Within PET-OMat-S (machine-learned potential), FeMn2CGa in P4/mmm (remark: without LO-TO splitting) is found to have a highest zone-center phonon frequency of 679 cm-1.
hafnium tin telluride (HfSn$_{3}$Te$_{8}$) in P2/m was studied in PBE+D3(BJ), where its density of states within about 0.4 eV of the Fermi level equals 0.536 states/eV per atom.
NbTaAl6 in Cmmm was studied in MACE-MPA-0 (machine-learned potential) (remark: without LO-TO splitting), where its highest zone-center phonon frequency equals 376 cm-1.
Within PBEsol, Ba$_{2}$SrSO$_{6}$ in Fm$\bar{3}$m is found to have a volume of 13.5 Å³/atom.
Within PBE, HfGeO$_{4}$ in I4$_{1}$md (fixed HfSnO$_{4}$ cell) (remark: without LO-TO splitting) is found to have a highest zone-center phonon frequency of 681 cm-1.
lanthanum bismuth ruthenium oxide (LaBiRu$_{2}$O$_{6}$) in R32 (pressure: 7.5 GPa) was studied in SCAN, where its density of states within about 0.2 eV of the Fermi level equals 0.406 states/eV per atom, its spin polarisation near the Fermi level equals -99.32 % and its largest spin moment on one atom equals 0.753 μB.
α-AlH$_{3}$ (-0.8% equibiaxial strain in (0001)) was studied in PBE (remark: doubtful), where its volume equals 8.5 Å³/atom. When unstrained AlH3 (Pnnm) is measured, the volume is 9.52 Å³/atom (293 K, diffraction).
ordered Mg$_{0.5}$Hg$_{0.5}$O in P3m1 was studied in PBE, where its density equals 7.112 g/cm³, its mean distance to the nearest neighbour equals 2.054 Å, its lattice constant a equals 3.424 Å, its lattice constant c equals 5.907 Å and its mean distance from the Hg site to its 4 nearest neighbours equals 2.279 Å.
Within PET-OMat-S (machine-learned potential), Zn$_{6}$S$_{2}$Se$_{3}$Te in Cm (-2.4% [010] uniaxial strain) is found to have an energy relative to the unstrained cell of 3.279 meV/atom and a uniaxial stress, positive in tension of -1.908 GPa.
sodium bismuth telluride (NaBiTe$_{2}$) in P4/mmm was studied in LAK (remark: doubtful), where its density of states within about 0.2 eV of the Fermi level equals 0.177 states/eV per atom.
LaLuAl2O6 in R32 was studied in MS2, where its calculated band gap equals 5.30 eV.
Within r²SCAN+SOC, ordered Sn$_{0.2}$Si$_{0.8}$ in R3m (+2.4% equibiaxial strain in (0001)) is found to have an energy relative to the unstrained cell of 14.57 meV/atom and a mean in-plane stress, positive in tension of 4.086 GPa.
manganese cobalt sulfide (MnCoS$_{2}$) in R$\bar{3}$m (-2% [0001] uniaxial strain) was studied in PBEsol, where its lattice constant a equals 3.442 Å, its lattice constant c equals 15.66 Å, its density equals 5.521 g/cm³, its mean distance to the nearest neighbour equals 2.345 Å, its shortest distance from S to its first shell of neighbours equals 2.310 Å and its longest distance from S to its first shell of neighbours equals 2.449 Å.
ordered InP$_{0.25}$As$_{0.75}$ in R3m was studied in PBEsol (remark: without LO-TO splitting), where its highest zone-center phonon frequency equals 307 cm-1.
Within PET-OMAD-S (machine-learned potential), ScZn$_{2}$Se$_{3}$F in P$\bar{6}$m2 (pressure: 2 GPa) is found to have a volume of 16.8 Å³/atom.
Within PBEsol, HfZr3O8 in Pm (on the lattice of HfV3O8) is found to have a mean distance to the nearest neighbour of 1.973 Å and a mean distance from the Zr site to its 5 nearest neighbours of 2.025 Å.
InGaSeTe in R3m (+2.4% equibiaxial strain in (0001)) was studied in PET-OMat-S+D3(BJ) (machine-learned potential), where its volume equals 30.4 Å³/atom.
lithium fluoride (LiF$_{2}$) in Cmce was studied in rVV10, where its density equals 2.566 g/cm³, its mean distance to the nearest neighbour equals 2.026 Å, its lattice constant a equals 5.390 Å, its lattice constant b equals 4.053 Å, its lattice constant c equals 5.324 Å and its mean distance from the Li site to its 4 nearest neighbours equals 2.026 Å.
calcium titanium zirconium oxide (Ca$_{2}$TiZrO$_{6}$) in P4/mmm (pressure: 4.5 GPa) was studied in PBEsol (remark: doubtful), where its hole mass (harmonic mean over directions) equals 1.394 m_e.
Within vdW-DF, Hf$_{3}$Zr$_{2}$B$_{4}$N in R3m (fixed Hf$_{3}$Zr$_{2}$C$_{4}$N cell) is found to have a calculated band gap of 0.00 eV.
Within PBE, ordered In$_{0.5}$Ga$_{0.5}$N in Cm (-1.6% [100] uniaxial strain) is found to have a volume of 13.7 Å³/atom.
Within LDA, Pb$_{6}$C$_{5}$Ge in P3m1 is found to have a density of states within about 0.4 eV of the Fermi level of 0.196 states/eV per atom.
In$_{2}$AlP$_{2}$As in P3m1 (pressure: 1 GPa) was studied in PBE, where its calculated smallest direct gap equals 0.910 eV.
Within LAK, ordered Hf$_{0.5}$Ti$_{0.5}$S$_{2}$ in I$\bar{4}$m2 is found to have a formation energy of -1.54 eV/atom.